First-principles data

Within DFT (r2SCAN), rhombohedral indium oxide in R3m is found to have a density of 6.869 g/cm³, a mean distance to the nearest neighbour of 2.123 Å, a lattice constant a of 3.507 Å, a lattice constant c of 18.91 Å and a mean distance from the In site to its first shell of neighbours of 2.176 Å. Experimentally, In2O3 (Ia-3) has a density of 7.2 g/cm³.
Within DFT (r2SCAN), monoclinic Ti2ScLuO7 in C2 is found to have a density of 4.745 g/cm³, a mean distance to the nearest neighbour of 1.883 Å, a lattice constant a of 6.479 Å, a lattice constant b of 9.051 Å, a lattice constant c of 5.190 Å and a β of the conventional cell of 100.4 °.
Within DFT (r2SCAN), tetragonal Zn2FePd3 in P4/mmm is found to have a density of 10.09 g/cm³, a mean distance to the nearest neighbour of 2.641 Å, a lattice constant a of 2.835 Å, a lattice constant c of 10.36 Å and a mean distance from the Zn site to its 14 nearest neighbours of 2.809 Å.
Within DFT-PBEsol, Gd2In in P63/mmc is found to have a density of 8.608 g/cm³, a mean distance to the nearest neighbour of 3.173 Å, a lattice constant a of 5.357 Å, a lattice constant c of 6.664 Å and a mean distance from Gd to its 11 nearest neighbours of 3.423 Å. Experimentally, it has a = 5.413, c = 6.756 Å (powder).
In2AlAs2Bi in Cm was studied in DFT (r2SCAN), where its density equals 5.804 g/cm³, its mean distance to the nearest neighbour equals 2.583 Å, its lattice constant a equals 14.47 Å, its lattice constant b equals 4.341 Å, its lattice constant c equals 6.179 Å and its β of the conventional cell equals 114.8 °.
Within r²SCAN+D3(BJ), monoclinic tetraarsenic pentasulfide in P21 is found to have a density of 3.279 g/cm³, a mean distance to the nearest neighbour of 2.246 Å, a lattice constant a of 6.469 Å, a lattice constant b of 11.13 Å, a lattice constant c of 6.897 Å and a β of the conventional cell of 110.3 °. Experimentally, As4S5 (uzonite, P21/m) has a density of 3.385 g/cm³.
SrPtGa in P-6m2 was studied in DFT (r2SCAN), where its density equals 8.019 g/cm³, its mean distance to the nearest neighbour equals 2.779 Å, its lattice constant a equals 4.301 Å, its lattice constant c equals 4.556 Å and its mean distance from the Ga site to its 3 nearest neighbours equals 2.483 Å.
trigonal Al6N2P3As in P3m1 was studied in DFT (r2SCAN), where its density equals 2.877 g/cm³, its mean distance to the nearest neighbour equals 2.135 Å, its lattice constant a equals 3.642 Å, its lattice constant c equals 17.98 Å and its mean distance from the Al site to its first shell of neighbours equals 2.218 Å.
GaSc4InN6 in P3m1 was studied in DFT (r2SCAN), where its density equals 5.515 g/cm³, its mean distance to the nearest neighbour equals 2.227 Å, its lattice constant a equals 3.176 Å, its lattice constant c equals 15.46 Å and its mean distance from the Ga site to its 6 nearest neighbours equals 2.176 Å.
Within DFT (r2SCAN), cubic GaAu2Sc in Fm-3m is found to have a density of 11.93 g/cm³, a mean distance to the nearest neighbour of 2.843 Å, a lattice constant a of 6.566 Å and a mean distance from the Au site to its 8 nearest neighbours of 2.843 Å.
rhombohedral YLiS2 in R3m was studied in DFT (r2SCAN), where its density equals 3.105 g/cm³, its mean distance to the nearest neighbour equals 2.693 Å, its lattice constant a equals 3.877 Å, its lattice constant c equals 19.71 Å and its mean distance from the Li site to its 6 nearest neighbours equals 2.833 Å.
Within DFT (r2SCAN), monoclinic RhCu5Nb6 in C2/m is found to have a density of 9.067 g/cm³, a mean distance to the nearest neighbour of 2.724 Å, a lattice constant a of 9.688 Å, a lattice constant b of 5.454 Å, a lattice constant c of 7.570 Å and a β of the conventional cell of 116.4 °.